Ti2PtPdCu2Al2 in P-4m2, tetragonal by SCAN → volume 14.0 Å³ per atom
Ba3Au2Cu2As4 in P-3m1, trigonal by TASK → density of states within about 0.4 eV of the Fermi level 0.397 states/eV per atom
PtSeTe in P-3m1, trigonal by optB88-vdW (remark: without LO-TO splitting) → highest zone-center phonon frequency 199 cm⁻¹
AuIn2 in I4/mcm, tetragonal by SevenNet-0 (machine-learned potential) → volume 23.6 Å³ per atom [measured: AuIn2 (Fm-3m): volume = 22.91 Å³/atom (diffraction)]
In3Al2As2Sb3 in Imm2, orthorhombic by HSE06 → computed smallest direct gap 0.762 eV
Be in P6_3/mmc, hexagonal, applied [0001]–[11-20] shear of +1.8% by GGA-PBEsol → density of states within about 0.2 eV of the Fermi level 0.069 states/eV per atom, Drude plasma energy (mean over directions) 5.742 eV, resistivity times mean free path, ρλ (mean over directions) 18.93 10⁻¹⁶ Ω m², energy relative to the unstrained cell 1.384 meV/atom, shear stress 3.120 GPa
WSnSSe3 in Pmn21 by LDA → density of states within about 0.4 eV of the Fermi level 0.401 states/eV per atom
In5P3As2 in I-4m2, tetragonal by GGA-PBEsol → bulk modulus 62 GPa
Ga3Al2N4P in R3m, rhombohedral, (10-10) in-plane biaxial strain of +0.5% by PET-OMAD-S (machine-learned potential) → volume 12.5 Å³ per atom
RuPtO4 in Cmmm, orthorhombic by r²SCAN → volume 10.7 Å³ per atom
TaNi in P4/nmm by AM05 (remark: without LO-TO splitting) → highest zone-center phonon frequency 228 cm⁻¹
PtNbSe4 in P2/m by GFN1-xTB (tight binding) (remark: without LO-TO splitting) → highest zone-center phonon frequency 207 cm⁻¹
BaV2P2 in I4/mmm, tetragonal by r²SCAN → lattice constant a 3.811 Å, lattice constant c 13.59 Å, density 5.068 g/cm³, mean distance to the nearest neighbour 2.581 Å
Al5N2As2Sb in R3m, rhombohedral by GGA-PBEsol → bulk modulus 79 GPa
TiSi3C4 in P-4m2, tetragonal, at 16 GPa by WC → computed band gap 0.89 eV
Cu2ScInS3Te in P1, triclinic by r2SCAN+SOC → volume 22.6 Å³ per atom
CF5NS2 in P-1, triclinic, at 4 GPa by MACE-MPA-0+D3(BJ) (machine-learned potential) → volume 12.3 Å³ per atom [measured: CF5NS2 (P-1) at ambient pressure: volume = 15.72 Å³/atom (diffraction)]
Zr2MgAl in Cmmm, orthorhombic by MS-PBEl → density of states within about 0.2 eV of the Fermi level 0.780 states/eV per atom
MnP-type NiSi in Pnma, -1% uniaxial strain along [100] by HSE12 → computed band gap 0.00 eV [measured: unstrained NiSi (Pnma): band gap = 0 eV (metallic, no gap)]
CsKBi2O4 in C2, monoclinic by r2SCAN+D3(BJ) → mean electron effective mass 0.80 electron masses
BeTe in P4_2/mnm, tetragonal by DSH → computed band gap 2.98 eV [measured: BeTe (zincblende, F-43m): band gap = 2.7 eV]
K2LiOCl in P4/mmm, tetragonal by MS0 → volume 21.2 Å³ per atom
CrGaV2O8 in C2/m by GGA-PBEsol → bulk modulus 104 GPa
Au2Ge2BiSb in Pm, monoclinic by BEEF-vdW → volume 24.2 Å³ per atom